Calculated properties

Compound	Symmetry	System	measured	Theory	Remark	Result
ordered SnS0.5Se1.5	P-3m1	lattice parameters set to Mo2SSe3 values	-	r2SCAN+D3(BJ)	-	near-Fermi-level density of states (DOS, window half-width ≈ 0.4 eV) 0.488 states/eV per atom
Ga2 S3	Cc	lattice parameters set to Ga2Se3 values	unstrained Ga2 S3 (monoclinic, Cc): band gap = 3.05 eV (single crystal, 300 K, thermoreflectance)	GGA-PBE	-	theoretical min. direct gap 1.453 eV
β-Si3N4	-	+0.5% strain applied along the [0001] axis	unstrained Si3N4 (beta, P63/m): highest zone-centre phonon = 1045 cm⁻¹ (ceramic, 300 K, micro-Raman)	GGA-PBE	without LO-TO splitting	top zone-centre optical mode 1023 1/cm
ordered In0.5Sc0.5N	R3m	-	-	PET-OMat-S (machine-learned potential)	-	bulk elastic modulus 127 GPa
N2 Ru1 Zr1	R-3m	-3% strain applied along the [11-20] axis	-	GGA-PBEsol	without LO-TO splitting	top zone-centre optical mode 630 1/cm
Al5 As6 In1	P31m	-	-	GGA-PBEsol	-	theoretical density 4.099 g/cm^3; average nearest-neighbor distance 2.466 Å; lattice parameter along the a axis 7.011 Å; c-axis length 6.656 Å; average distance from the As site to its 4 nearest neighbors 2.486 Å
Mo2 Nb3 W2	Fmm2	+2.25% biaxial (001) strain at constant perpendicular cell length	-	LAK	-	near-Fermi-level density of states (DOS, window half-width ≈ 0.2 eV) 0.703 states/eV per atom
Li2TaNbO6	Fm-3m	-	-	GGA-PBEsol	without LO-TO splitting	top zone-centre optical mode 977 1/cm
Al3 As2 P1	Imm2	pressurized to 3 GPa	-	CHGNet 0.3.0 (machine-learned potential)	-	average volume per atom 22 Å^3/atom
BiGaAl2Sb4	P-4m2	on the lattice of InGaAl2Sb4	-	HSE06 hybrid DFT	-	theoretical E_g 0.4 eV
ordered InTe0.6S0.4	I4/mmm	-	-	PET-MAD-S 1.6 (machine-learned potential)	-	formation energy per atom -0.4 eV atom⁻¹
Ag1 B1 Pb1	P63/mmc	-	-	GGA-PBE	-	near-Fermi-level density of states (DOS, window half-width ≈ 0.2 eV) 0.215 states/eV per atom
B20 MnSi	-	+0.8% strain applied along the [111] axis	unstrained MnSi (P213): density = 5.9 g/cm³ (288 K); unstrained MnSi (cubic, P213): a = 4.56 Å	GGA-PBEsol	-	lattice parameter along the a axis 4.479 Å; theoretical density 6.139 g/cm^3; average nearest-neighbor distance 2.263 Å; shortest bond length from Si to its first coordination sphere 2.259 Å; maximum first-shell bond length around silicon 2.784 Å; mean transverse strain ε_trans -0.168 %
B1 Ga1 In2 P4	Pm	-	-	GGA-PBE	-	theoretical density 4.294 g/cm^3; average nearest-neighbor distance 2.240 Å; lattice parameter along the a axis 6.472 Å; b lattice parameter 3.861 Å; c-axis length 6.718 Å; β angle of the conventional unit cell 90.11 degrees
Pd	Fm-3m	-	volume = 14.75 Å³/atom (diffraction)	EAM (force field)	-	average volume per atom 15 Å^3/atom
double perovskite Ba2ScNbO6	-	-	-	GGA-PBEsol	-	bulk elastic modulus 160 GPa
C2 Ge2 Pb1 Si3	Cm	(001) biaxial strain, ε = -0.5%	-	GGA-PBEsol	-	lattice parameter along the a axis 10.90 Å; b lattice parameter 3.065 Å; c-axis length 8.641 Å; theoretical density 5.389 g/cm^3; average nearest-neighbor distance 2.096 Å; shortest bond length from Si to its first coordination sphere 1.835 Å
ordered ZnS0.5Se0.5	Cm	strained +5.4% in shear between [001] and [010]	-	HSE06@PBE	-	theoretical min. direct gap 2.675 eV
ordered CdS0.8Se0.2	C2/m	-	-	SevenNet-l3i5 (machine-learned potential)	-	lowest q = 0 optical phonon frequency ν_opt (minus sign if imaginary) 48.37 1/cm
Pt1 S2	P-3m1	(0001) biaxial strain, ε = -1%	unstrained Pt1 S2 (P-3m1): volume = 18.26 Å³/atom (diffraction)	r2SCAN+rVV10	doubtful: it relaxed to a cell whose proportions differ from the given one's by over 8%	average volume per atom 19 Å^3/atom
Pt4Ni4GeSi7	Pm	-	-	SevenNet-0 (machine-learned potential)	-	bulk elastic modulus 163 GPa
zinc-blende GaBi	F-43m	-	-	r2SCAN meta-GGA	-	average volume per atom 32 Å^3/atom
Al1 Au1 I1 N1	R3m	-	-	r2SCAN+D3(BJ)	-	average volume per atom 21 Å^3/atom
ordered LiTa0.5Nb0.5Se3	R3	-	-	SevenNet-0 (machine-learned potential)	without LO-TO splitting	top zone-centre optical mode 220 1/cm